DFT results

- B19 TiPt [Pmma], +4.5% strain applied along the [010] axis: SG4 DOS within ~0.2 eV of E<sub>F</sub> 1.203 states/eV per atom, avg. Fermi velocity v<sub>F</sub> 2.697 10⁵ m/s, energy relative to the unstrained structure 27.63 meV atom⁻¹, longitudinal stress in uniaxial tension (+) or compression (−) 11.55 GPa
- trigonal La<sub>6</sub>Pt<sub>2</sub>Au [P-31m]: PBEsol+SOC DOS within ~0.2 eV of E<sub>F</sub> 1.464 states/eV per atom
- rhombohedral La<sub>2</sub>TiNiO<sub>6</sub> [R-3]: DFT (PBEsol) cell volume per atom 11.8 Å³ per atom
- Nb<sub>2</sub>CSb MAX phase: DFT (r2SCAN) single-crystal elastic constant C33 285.7 GPa, single-crystal elastic constant C44 115.0 GPa, Hill-averaged Poisson ratio 0.300, longitudinal acoustic velocity (polycrystalline average) 5.880 km s⁻¹, transverse wave speed c<sub>T</sub> in a polycrystalline solid 3.141 km s⁻¹, θ<sub>D</sub>^el 414.8 K
- monoclinic Pt<sub>5</sub>Ni<sub>7</sub> [P2]: MACE-MPA-0 (machine-learned potential) isotropic shear modulus μ (Hill approximation) 80.55 GPa, Young's modulus (Voigt–Reuss–Hill average) 215.4 GPa, Hill-averaged Poisson ratio 0.337, longitudinal acoustic velocity (polycrystalline average) 4.740 km s⁻¹, transverse wave speed c<sub>T</sub> in a polycrystalline solid 2.349 km s⁻¹, θ<sub>D</sub>^el 332.6 K
- B2 PuSb: DFT (r2SCAN) magnetic moment 2.85 μB/atom; vs experiment: PuSb (Fm-3m): saturation moment per atom = 0.335 μB (magnetization along the easy [100] axis)
- orthorhombic MgSc<sub>2</sub>SnN<sub>4</sub> [Pmm2]: WC formation enthalpy -1.31 eV per atom
- TiNiSi-type MnCoGe, +1.12% shear deformation between [100] and [001]: PBEsol+DMFT maximum long-time d-shell magnetic moment in the paramagnetic phase 2.975 μ_B, maximum instantaneous local moment of a d shell 3.259 μ_B
- rhombohedral Sr<sub>4</sub>IrAg<sub>3</sub> [R-3m]: DFT (r2SCAN) single-crystal elastic constant C33 69.00 GPa, single-crystal elastic constant C44 16.96 GPa, Hill-averaged Poisson ratio 0.308, longitudinal acoustic velocity (polycrystalline average) 3.049 km s⁻¹, transverse wave speed c<sub>T</sub> in a polycrystalline solid 1.605 km s⁻¹, θ<sub>D</sub>^el 177.0 K
- triclinic C<sub>14</sub>H<sub>10</sub>N<sub>4</sub>O<sub>4</sub> [P-1]: HSE06+D3(BJ) calculated lowest direct bandgap 4.260 eV
- tetragonal Mg<sub>2</sub>GeO<sub>4</sub> [I-42d]: DFT (PBEsol) (remark: doubtful) hole effective mass (harmonic mean over directions) 3.137 m₀, single-crystal elastic constant C11 95.66 GPa, single-crystal elastic constant C12 72.19 GPa, single-crystal elastic constant C13 52.19 GPa, single-crystal elastic constant C33 110.2 GPa, Hill-averaged Poisson ratio 0.293
- cubic Mn<sub>3</sub>Ga [Pm-3m]: revTPSS DOS within ~0.2 eV of E<sub>F</sub> 1.335 states/eV per atom, avg. Fermi velocity v<sub>F</sub> 2.087 10⁵ m/s, DOS spin polarization near E<sub>F</sub> 23.99 %, largest atomic spin magnetic moment 1.790 μ_B; vs experiment: Mn3Ga (I4/mmm): ordered moment = 3 μB (powder, for Mn, neutron diffraction)
- GdMnRuGe2 [I-4m2]: DFT (PBEsol) (remark: not the ground state) formation enthalpy -0.60 eV per atom
- rhombohedral PtCoO<sub>2</sub> [R-3m], +2.25% shear deformation between [1-100] and [0001]: optB86b-vdW DOS within ~0.2 eV of E<sub>F</sub> 0.206 states/eV per atom, avg. Fermi velocity v<sub>F</sub> 5.600 10⁵ m/s
- Ba2LaRuO6 [P-1, triclinic]: DFT (PBEsol) (remark: doubtful: differences from other cells or methods may come from unequal k-meshes, smearings or other settings) largest atomic spin magnetic moment 1.498 μ_B; vs experiment: ordered moment = 1.96 μB (powder, for Ru, neutron diffraction)
- cubic Cs<sub>3</sub>SO<sub>4</sub>Cl [P-43m]: MGGAC (remark: doubtful) hole effective mass (harmonic mean over directions) 6.917 m₀
- Pd5ZnBi [P4/mmm], +3% biaxial strain in the (001) plane: DFT (r2SCAN) (001) out-of-plane strain -4.389 %
- hexagonal LaTiZr<sub>6</sub> [P-6m2]: DFT (r2SCAN) formation enthalpy 0.15 eV per atom
- monoclinic SrMgO<sub>4</sub> [C2], +1.5% (100) biaxial strain: DFT (r2SCAN) hole effective mass (harmonic mean over directions) 1.808 m₀, median optical transition energy E<sub>med</sub> 10.06 eV, energy relative to the unstrained structure 2.917 meV atom⁻¹, mean in-plane stress (negative in compression) 2.840 GPa
- TiMnRh2 [P4/mmm], on the lattice of ScMnRh2: PBEsol+DMFT maximum long-time d-shell magnetic moment in the paramagnetic phase 3.940 μ_B, maximum instantaneous local moment of a d shell 4.042 μ_B
- tetragonal Mg<sub>4</sub>PtCu<sub>3</sub> [P4/mmm]: DFT (r2SCAN) calculated density 6.565 g/cc, average nearest-neighbour interatomic distance 2.706 angstrom, unit-cell parameter a 4.433 angstrom, lattice parameter c 6.215 angstrom, avg. NN distance at the Pt site (8 neighbors) 2.705 angstrom
- Pb4Ga4GeS12 [P-421c]: GW (G0W0 from PBE) calculated E<sub>gap</sub> 2.93 eV; vs experiment: band gap = 2.35 eV (optical spectrum)
- cubic HfSi<sub>3</sub>C<sub>4</sub> [P-43m], Imm2 ordering, 50% unlike pairs: DFT (PBEsol) Hill-averaged Poisson ratio 0.300, longitudinal acoustic velocity (polycrystalline average) 7.544 km s⁻¹, transverse wave speed c<sub>T</sub> in a polycrystalline solid 4.032 km s⁻¹, θ<sub>D</sub>^el 591.8 K
- CsNa2Bi [Fm-3m], on the lattice of CsNa2Sb: MACE-MPA-0 (machine-learned potential) isotropic shear modulus μ (Hill approximation) 8.17 GPa, Young's modulus (Voigt–Reuss–Hill average) 21.33 GPa, single-crystal elastic constant C11 32.24 GPa, single-crystal elastic constant C12 11.40 GPa, single-crystal elastic constant C44 6.93 GPa, Hill-averaged Poisson ratio 0.306